First-principles data

crystal; symmetry; system; functional; remark; result; lab value
rhombohedral Mg4Pt2PdCu; R-3m, no. 166; -; DFT (PBEsol); without LO-TO splitting; maximum zone-center phonon frequency (no LO-TO splitting) 308 cm^-1; -
orthorhombic MoPtGa; Cmmm, no. 65; -; hybrid DFT (HSE06); doubtful: it relaxed to a cell whose proportions differ from the given one's by over 8%; density of states within about 0.2 eV of the Fermi energy 0.257 states/eV per atom; -
27H-SiC; -; +1% uniaxial strain along [11-20]; DFT (r2SCAN); -; "strain energy E_s 1.572 meV/atom; axial stress under uniaxial loading (tensile positive) 4.847 GPa"; -
monoclinic Cd3SbCl3; Pm, no. 6; -; hybrid DFT (HSE06); -; elastic Debye temperature θ_D 132.2 K; -
Sc8SnGe3N2; Amm2; -; r²SCAN+SOC; -; density of states within about 0.4 eV of the Fermi energy 0.651 states/eV per atom; -
cubic BaSrNb2O6; Fm-3m, no. 225; -; MACE-MPA-0 (machine-learned potential); -; volume 13.9 Å³/atom; -
Ti2WAl2; C2/m; +2.4% biaxial strain in the (001) plane; HSEsol; -; "density of states within about 0.2 eV of the Fermi energy 0.427 states/eV per atom; strain energy E_s 14.90 meV/atom; average in-plane stress (tensile positive) 6.390 GPa"; -
cubic TiRhAuSn; F-43m, no. 216; on the lattice of TiRhCuSn; DFT (r2SCAN); -; "density of states within about 0.2 eV of the Fermi energy 0.626 states/eV per atom; avg. Fermi velocity v_F 3.417 10⁵ m/s"; -
cubic YPt4Ag; F-43m, no. 216; -; DFT (PBEsol); -; formation energy from the elements -0.71 eV atom⁻¹; -
orthorhombic Sc6IrCo5; Cmmm, no. 65; +1.5% uniaxial strain along [001]; hybrid DFT (HSE06); -; calculated bandgap energy 0.00 eV; -
Rh3Ni3Ru2Al8; P4mm; -; PET-OMat-S (machine-learned potential); -; B_0 180 GPa; -
rhombohedral Mn3MoO6; R-3, no. 148; -; DFT (PBEsol); -; calculated bandgap energy 0.00 eV; -
BaSrMg5Cd5; Pmmm; -; PET-OMat-S (machine-learned potential); -; B_0 31 GPa; -
Hf3SSe3Te2; P3m1; -; PET-OMAD-S (machine-learned potential); doubtful: it includes the strain energy of another functional's geometry; formation energy from the elements -1.20 eV atom⁻¹; -
L12 LaPd3; -; -; MACE-MPA-0 (machine-learned potential); -; volume 19.2 Å³/atom; volume 18.85 Å³/atom (diffraction)
SnPtS3Te; P3m1; -; r²SCAN+rVV10; -; density of states within about 0.2 eV of the Fermi energy 0.228 states/eV per atom; -
monoclinic Ag2SnSiTe4; C2, no. 5; -; DFT (PBEsol); -; volume 32.7 Å³/atom; -
monoclinic TaV3Co4Si4; Pm, no. 6; -; DFT (r2SCAN); -; volume 12.1 Å³/atom; -
trigonal Ca3Sc3Sn2TaO14; P321, no. 150; at 6 GPa; hybrid DFT (HSE06); -; volume 13.4 Å³/atom; -
rhombohedral MnCo2Al4; R-3m, no. 166; -; DFT (r2SCAN); -; "density of states within about 0.2 eV of the Fermi energy 0.365 states/eV per atom; spin polarization P close to the Fermi level -27.07 %; highest spin magnetic moment among all atomic sites 3.264 Bohr magnetons; orbital part of the moment on the most strongly magnetic element 0.013 Bohr magnetons"; -
orthorhombic LiCuAg2Cl4; Pmm2, no. 25; -; DFT (PBEsol); -; volume 22.1 Å³/atom; -
triclinic MnPd4Ni; P-1, no. 2; -; DFT (r2SCAN); doubtful; volume 14.3 Å³/atom; -
orthorhombic TlOI; Pmmn, no. 59; -; LDA (VWN); -; density of states within about 0.2 eV of the Fermi energy 0.155 states/eV per atom; -
cubic NbCo4Pt; F-43m, no. 216; -; DFT (LDA); -; "density of states within about 0.2 eV of the Fermi energy 1.735 states/eV per atom; spin polarization P close to the Fermi level -63.00 %; highest spin magnetic moment among all atomic sites 0.999 Bohr magnetons"; -